First-principles data

## niningerite (magnesium monosulfide)
rSCAN results
volume: 17.6 Å³ per atom
expt.: volume = 17.61 Å³/atom (diffraction)

## B1 Ga1 Sb2 in P-4m2, #115
PET-OMAD-S (machine-learned potential) results
volume: 22.7 Å³ per atom

## Cd1 Co2 Ge1 in Fm-3m, #225
DFT (LDA) results
volume: 12.5 Å³ per atom

## Ir1 Pt3 in P-6m2, #187
PET-OMat-S (machine-learned potential) results
volume: 15.4 Å³ per atom

## WTa3 in P4/mmm
MACE-MPA-0 (machine-learned potential) results
volume: 17.7 Å³ per atom

## alpha-quartz silicon(IV) oxide in P3121, #152, -1.2% (0001) biaxial strain
DFT-PBE results
volume: 12.7 Å³ per atom
expt.: unstrained SiO2 (P3221): volume = 12.55 Å³/atom (diffraction)

## B3 aluminum monophosphide
PBEsol+D3(BJ) results
volume: 20.1 Å³ per atom

## rubidium silver bismuth chloride in Fm-3m, #225
SCAN results
volume: 30.6 Å³ per atom

## HfSiC2 in P3m1
TPSS results
volume: 13.2 Å³ per atom

## zinc-blende boron nitride
DFT (r2SCAN) results
volume: 5.9 Å³ per atom
expt.: volume = 5.91 Å³/atom (diffraction)

## Mg1 Pb1 S2 in P4/mmm, #123
PET-OMAD-S (machine-learned potential) results
volume: 22.2 Å³ per atom

## MgZn3 in P63/mmc
MACE-MPA-0 (machine-learned potential) results
volume: 16.1 Å³ per atom

## K1 O2 Rh1 in R-3m, #166
PET-MAD-S 1.6 (machine-learned potential) results
volume: 12.5 Å³ per atom

## ordered Hg0.5Zn0.5S0.5Se0.5 in P3m1, #156
PET-OMAD-S (machine-learned potential) results
volume: 23.7 Å³ per atom

## C1 N1 Na1 O1 in R3m, #160, -1.2% (0001) biaxial strain
DFT-PBEsol results
volume: 14.0 Å³ per atom
expt.: unstrained C1 N1 Na1 O1 (R3m): volume = 13.93 Å³/atom (diffraction)

## C3 Si2 Ti1 in P3m1, #156, +0.75% (0001) biaxial strain
DFT (LDA) results
volume: 11.0 Å³ per atom